crystal, symmetry, case, measured, functional, remark, result
CaHfLa2Zn4, No. 166, "uniaxial ε_[0001] = +2%, ε⊥ = 0", -, MACE-MPA-0 (machine-learned potential), -, "energy relative to the unstrained cell 2.538 meV/atom; uniaxial stress, positive in tension 1.660 GPa"
ferroelectric lithium niobate, No. 161, "uniaxial ε_[0001] = +1.6%, ε⊥ = 0", "unstrained LiNbO3 (R3c): electronic permittivity = 4.5 (single crystal, at 1060 nm, square of refractive index at 1.06 um), refractive index = 2.21 (at 1550 nm), size of the birefringence = 0.09 (single crystal, at 589 nm)", DFT-PBEsol, -, lowest optical phonon at the zone centre (negative if imaginary) 147.6 cm⁻¹; mean electronic relative permittivity 5.408; long-wavelength refractive index (mean over directions) 2.326; birefringence (extraordinary less ordinary index) -0.032
AlGa2InO6, No. 164, -1% (0001) biaxial strain, -, DFT-PBEsol, -, volume 11 Å³/atom
rock-salt zirconium nitride, -, -, "C44 = 138 GPa (295 K, neutron scattering), Poisson's ratio = 0.25, Debye temperature = 515 K (calorimetric)", DFT-PBE, -, elastic constant C44 123.0 GPa; Poisson's ratio (Hill average) 0.245; longitudinal speed of sound in a polycrystal 7.955 km/s; transverse speed of sound in a polycrystal 4.623 km/s; elastic Debye temperature 666.2 K
C2MoTi, No. 187, -, -, DFT-r2SCAN, without LO-TO splitting, highest zone-center phonon frequency 698 cm-1
O8TiZr3, No. 121, -, -, DFT-PBE, doubtful, mean electron effective mass 2.72 m_e
Ag2Al3Cu3, No. 12, -, -, LAK, -, density of states within about 0.2 eV of the Fermi level 0.216 states/eV per atom
AuS2Tl, No. 194, -, -, DFT-PBEsol, -, formation energy -0.1 eV/atom
CuSScTe, No. 25, -, -, PET-OMat-S (machine-learned potential), -, lowest optical phonon at the zone centre (negative if imaginary) 86.56 cm⁻¹
Cl5KSn2, No. 140, P = 4 GPa, -, DFT (LDA), doubtful, hole mass (harmonic mean over directions) 0.837 m_e
C5Si4Ti, No. 156, -, -, DFT (LDA), -, calculated smallest direct gap 1.493 eV
Zr2Al3C4, P63/mmc, +1% biaxial strain in the (11-20) plane, -, SevenNet-l3i5 (machine-learned potential), -, "energy relative to the unstrained cell 2.727 meV/atom; mean in-plane stress, positive in tension 3.554 GPa"
FeNi3, No. 166, P = 3 GPa, "Fe0.25Ni0.75 (Pm-3m) at ambient pressure: ordered moment = 3.1 μB (single crystal, for Fe, 300 K, atomically ordered, neutron scattering)", DFT-r2SCAN, -, density of states within about 0.2 eV of the Fermi level 0.905 states/eV per atom; mean Fermi velocity 3.518 10⁵ m/s; spin polarisation near the Fermi level -69.78 %; largest spin moment on one atom 2.767 μB
TaVO5, Cmcm, at 6 GPa, -, DFT-r2SCAN, -, lattice constant a 6.851 Å; lattice constant b 8.628 Å; lattice constant c 6.947 Å; density 5.045 g/cm³; mean distance to the nearest neighbour 1.787 Å
GeBiSb3Te7, P3m1, +3% biaxial strain in the (0001) plane, -, rev-vdW-DF2, doubtful: the gap is so narrow that the bands may be crossed or inverted, calculated smallest direct gap 0.086 eV
MgHgI4, P-4m2, -, -, vdW-DF2, -, volume 44 Å³/atom
GeN2OTi, No. 8, sheared by +4.5% between the [001] and [010] axes, -, revPBE, -, hole mass (harmonic mean over directions) 1.532 m_e
Ge2N2O, No. 36, -, -, HSE06@PBE, -, calculated band gap 4.1 eV
silicon carbide, No. 194, P = 10 GPa, -, CHGNet 0.3.0 (machine-learned potential), -, enthalpy relative to the zinc blende structure 558.1 meV/atom
GeO4Sn, No. 150, fixed SnSiO4 cell, -, DFT-r2SCAN, -, hole mass (harmonic mean over directions) 1.538 m_e
CGe2Pb3, No. 119, -, -, DFT-PBEsol, -, formation energy 0.8 eV/atom
P2Th, No. 129, -, -, MACE-MPA-0 (machine-learned potential), without LO-TO splitting, highest zone-center phonon frequency 286 cm-1
AsBi4IO4, No. 12, -0.75% [001] uniaxial strain, -, DFT-r2SCAN, -, lattice constant a 13.03 Å; lattice constant b 3.925 Å; lattice constant c 8.192 Å; density 9.022 g/cm³; mean distance to the nearest neighbour 2.425 Å; shortest distance from Bi to its first shell of neighbours 2.196 Å
CdGe2MgO4, No. 99, -, -, DFT-PBEsol, -, volume 15 Å³/atom